First-principles data

At the r²SCAN+D3(BJ)-ATM level, InGaSe2 (space group P-6m2, #187) shows a formation energy per atom of -0.65 eV/atom.
At the LDA level, TiSiC2 (space group R3m, #160) (remark: doubtful: it includes the strain energy of another functional's geometry) shows a formation energy per atom of -0.05 eV/atom.
At the PET-OMat-S (machine-learned potential) level, SnGe (space group F-43m) shows a formation energy per atom of 0.03 eV/atom.
According to PBEsol, GaAl2As2P (space group P3m1, #156) has a formation energy per atom of -0.44 eV/atom.
According to PBE+D3, NaAgClBr (space group R3m, #160) has a formation energy per atom of -1.24 eV/atom.
At the r2SCAN level, Sr3Tc2O8 (space group R-3m, #166) shows a formation energy per atom of -2.30 eV/atom.
According to LDA, Cu2ZnSnSe4 (space group Ama2) has a formation energy per atom of -0.30 eV/atom. In experiments on Cu2ZnSnSe4 (I-4), the formation enthalpy is -391.91 kJ/mol, or -0.50773 eV/atom (298 K, calorimetry from elements).
At the PBE level, TaCu (space group R-3m) shows a formation energy per atom of 0.27 eV/atom.
At the optB88-vdW level, Cu2CdSnO4 (space group P4mm) (remark: doubtful: it includes the strain energy of another functional's geometry) shows a formation energy per atom of -0.80 eV/atom.
At the PBE level, AuZn3 (space group R-3m, #166) shows a formation energy per atom of -0.05 eV/atom. When AuZn3 (Pm-3n) is measured, the formation enthalpy is -93.8 kJ/mol, or -0.243 eV/atom (298 K).
At the r²SCAN+rVV10 level, AgSbPCl (space group Amm2, #38) (remark: doubtful: it includes the strain energy of another functional's geometry) shows a formation energy per atom of -0.20 eV/atom.
According to LDA, V3CN2 (space group R32) has a formation energy per atom of -1.14 eV/atom.
According to PBE+D3(BJ), Sb8Se3Te (space group P3m1, #156) has a formation energy per atom of -0.10 eV/atom.
At the PBEsol level, Ag2PbHfO4 (space group P-3m1, #164) shows a formation energy per atom of -1.25 eV/atom.
At the PBE+D3(BJ) level, NbW3S8 (space group P-6m2, #187) shows a formation energy per atom of -1.01 eV/atom.
At the PBE+U level, CuCoCrF6 (space group P4_2nm, #102) shows a formation energy per atom of -2.38 eV/atom.
According to r2SCAN, Ga2AlSbAs2 (space group P3m1, #156) has a formation energy per atom of -0.36 eV/atom.
According to PBE, NiSi (nickel monosilicide) (space group Fm-3m, #225) has a formation energy per atom of 0.02 eV/atom. Experiment gives NiSi (Pnma) a formation enthalpy of -86.3 kJ/mol.
According to PBEsol, Be2TaVC2 (space group P-6m2, #187) has a formation energy per atom of -0.24 eV/atom.
According to r²SCAN+rVV10, GeTe (space group P63/mmc) has a formation energy per atom of 0.04 eV/atom. Measurements on GeTe (R3m) find a formation enthalpy of -33.5 kJ/mol.
According to optB88-vdW, Mo4S5Se3 (space group P3m1, #156) (remark: doubtful: it includes the strain energy of another functional's geometry) has a formation energy per atom of -0.92 eV/atom.
According to PET-OMat-S (machine-learned potential), Mg3Ag2S4 (space group P-43m, #215) has a formation energy per atom of -0.88 eV/atom.
According to PBEsol, HfZrNb2O8 (space group P2) has a formation energy per atom of -3.05 eV/atom.
According to SevenNet-l3i5 (machine-learned potential), ZnSnO2 (space group P4mm) (remark: doubtful: it includes the strain energy of another functional's geometry) has a formation energy per atom of -1.16 eV/atom.
At the revPBE level, Hf5Nb3N8 (space group P2/m, #10) (remark: doubtful: it includes the strain energy of another functional's geometry) shows a formation energy per atom of -1.51 eV/atom.
According to rSCAN, AgPO3 (space group R3m) has a formation energy per atom of -1.33 eV/atom.
According to PBE+D3(BJ), GeO2 (space group I41/amd) has a formation energy per atom of -1.51 eV/atom. Measurements on GeO2 (hexagonal, P3121) find a formation enthalpy of -132.58 kcal/mol, or -1.9164 eV/atom (298 K, fluorine bomb calorimetry).
At the PBEsol level, SnCdTe2 (space group R-3m, #166) shows a formation energy per atom of -0.28 eV/atom.
According to PBE, tetragonal rutile vanadium(IV) oxide (remark: doubtful) has a formation energy per atom of -2.29 eV/atom. Experiment gives VO2 (P42/mnm) a formation enthalpy of -713 kJ/mol, or -2.46 eV/atom (tetragonal).
According to PBEsol, Zr5TiN6 (space group Pmmm, #47) has a formation energy per atom of -1.94 eV/atom.
At the SevenNet-l3i5 (machine-learned potential) level, HfSi5Ge6 (space group C2, #5) shows a formation energy per atom of 0.14 eV/atom.
According to PBE+U, MnNiGeO4 (space group Imma, #74) has a formation energy per atom of -1.86 eV/atom.